Simulation summary

Formula	Symmetry	Case	Functional	Remark	Result	observed
Bi2Mo3Zr3	#155	(0001) biaxial strain, ε = -3%	PBE	-	(0001) out-of-plane strain 3.724 %	-
anatase TiO2	-	+1% axial strain in the [110] direction	PBEsol	-	V/N 11.3 Å3/atom	unstrained TiO2 (I41/amd): volume = 11.37 Å³/atom (298 K, diffraction)
AuSbSe2	#99	-	r²SCAN+D3(BJ)	-	mean Fermi velocity ⟨vF⟩ 9.994 10⁵ m/s	-
K2AgCrF6	Fm-3m	-	PBE	-	volumetric mass density 3.601 g/cm³; mean NN distance 2.207 Å; unit cell dimension a 8.659 Å; ⟨d⟩ from the Cr site to its 6 NNs 1.934 Å	-
ScRbO2	#194	(0001) biaxial strain, ε = -4.5%	PET-MAD-S 1.6 (machine-learned potential)	-	V/N 13.6 Å3/atom	unstrained ScRbO2 (P63/mmc): volume = 14.63 Å³/atom (diffraction)
SnGeSi2O8	Pmmm	+0.8% uniaxial strain along [010]	rigid-ion Morse (force field)	-	E_strain 0.856 meV/atom; σ (uniaxial, tension positive) 3.559 GPa	-
VZrSr2O6	#123	-	optB86b-vdW+U	-	magnetic moment per atom 0.10 μ_B/atom	-
SnZrS4	#156	+4.5% [1-100]/[0001] shear strain	LDA	-	E_strain 0.921 meV/atom; shear stress 0.202 GPa	-
Pd3Be2	#69	-	PET-OMAD-S (machine-learned potential)	-	V/N 11.7 Å3/atom	-
ordered Hg0.375Zn0.625S	#156	(0001) biaxial strain, ε = +3%	MACE-MPA-0 (machine-learned potential)	-	E_strain 13.25 meV/atom; mean in-plane stress σ∥ (positive = tensile) 2.999 GPa	-
CdMgSSe	#160	-	LDA	-	calculated energy gap 1.45 eV	-
AlCo2Ta	#123	without spin polarization	r2SCAN	-	D(E) averaged from about 0.4 eV below to about 0.4 eV above EF 0.925 states/eV per atom; relative energy (reference: run with ferromagnetic initial moments) 269.3 meV per Co atom	-
SnZrBa2O6	#123	(110) biaxial strain, ε = +1.2%	SevenNet-0 (machine-learned potential)	-	V/N 15.3 Å3/atom	-
BiFeSbTe4	-	nanosheet	LDA	-	calculated energy gap 0.00 eV	-
wurtzite ZnSe	P63mc	-	r2SCAN	without LO-TO splitting	highest-frequency Γ mode without LO–TO splitting 214 cm-1	ZnSe (zinc blende, F-43m): highest zone-centre phonon = 205 cm⁻¹ (powder, 300 K, Raman scattering)
Hg4Te3Se	P-43m	-	revPBE+D3(BJ)	without LO-TO splitting	highest-frequency Γ mode without LO–TO splitting 157 cm-1	-
C	-	nanosheet, in-plane uniaxial ε = +1.5%, ⊥ shortest lattice translation	PBEsol	-	E_strain 5.890 meV/atom; uniaxial stress as force per unit width (positive for tension) 5.034 N/m	-
MnCdSe2	#8	(010) biaxial strain, ε = +1.6%	PBEsol	-	V/N 26.2 Å3/atom	-
NbPbO3	#221	(001) biaxial strain, ε = -2.4%	PBEsol	-	D(E) averaged from about 0.2 eV below to about 0.2 eV above EF 0.379 states/eV per atom; E_strain 19.26 meV/atom; mean in-plane stress σ∥ (positive = tensile) -10.32 GPa	-
WMg	#65	-	PBE	-	calculated energy gap 0.00 eV	-
ZrNbPb2O6	#225	-	r²SCAN+rVV10	-	D(E) averaged from about 0.2 eV below to about 0.2 eV above EF 0.390 states/eV per atom	-
Al10NbW	#149	-1% axial strain in the [0001] direction	PBEsol	-	E_strain 1.213 meV/atom; σ (uniaxial, tension positive) -2.357 GPa	-
Ge3Si7	Cm	-	GFN1-xTB (tight binding)	-	harmonic mean of the directional hole effective masses 0.240 mₑ; Voigt–Reuss–Hill shear modulus 42.61 GPa; VRH Young's modulus 108.8 GPa; Poisson's ratio (Voigt–Reuss–Hill average) 0.277; calculated Vickers hardness (empirical relation) 6.433 GPa	-
SnHfO4	#11	-	PBEsol	-	electron effective mass m* 0.42 mₑ	-
NiPdPtFe	#160	-	EAM (force field)	-	V/N 13.1 Å3/atom	-
hexagonal FeTe	#194	-	PBE	-	V/N 18.6 Å3/atom	volume = 17.67 Å³/atom (diffraction)
Ni2Nb4B	#227	-	PBE	-	ΔEf -0.23 eV atom⁻¹	-
Sc5Ge3	P63/mcm	-	PET-OMat-S (machine-learned potential)	-	ΔEf -0.84 eV atom⁻¹	-
MoW2NbSe8	#25	(010) biaxial strain, ε = +0.75%	r²SCAN+D3(BJ)	doubtful: the average over energy may be far from the value at the Fermi level itself, and can even change the other way	D(E) averaged from about 0.4 eV below to about 0.4 eV above EF 0.233 states/eV per atom	-
ordered AlP0.5As0.5	#160	-1.5% axial strain in the [11-20] direction	PBE	-	E_strain 1.852 meV/atom; σ (uniaxial, tension positive) -1.768 GPa	-
InGa3Se2S2	P3m1	-1% uniaxial strain along [11-20]	PBE+D3(BJ)	-	unit cell dimension a 3.744 Å; lattice constant c 15.98 Å; volumetric mass density 4.703 g/cm³; mean NN distance 2.459 Å; minimum first-shell coordination distance d_min of In 2.594 Å; first-shell In bond distance (max.) 2.613 Å	-
Co3PtGe2Si2	#6	-1% axial strain in the [001] direction	r2SCAN	-	calculated energy gap 0.00 eV	-